First-principles data

Bi3 Br3 Ga1 in Pm-3m by PBE -> E_f -0.22 eV per atom
GaAlO3 in R-3 by HSE06@PBE -> computed smallest direct gap 5.554 eV [lab value: GaAlO3 (alloy, R-3c): band gap = 6.45 eV (film, XPS energy-loss onset)]
Bi3SbSeTe5 in Cm, sheet, 3 layers by PBE+D3(BJ) (remark: doubtful) -> ionization energy 4.65 eV
Hf1 O8 Ti2 Zr1 in Cmm2, neutral Ti vacancy (site 1 of 2), calculated in a cell of 24 atoms by PBE (remark: doubtful: the moment doesn't fit the electron count, so bands are partly filled on this k-mesh) -> computed widest gap in the density of states around EF 2.410 eV, computed electronic gap between occupied and empty levels 0.000 eV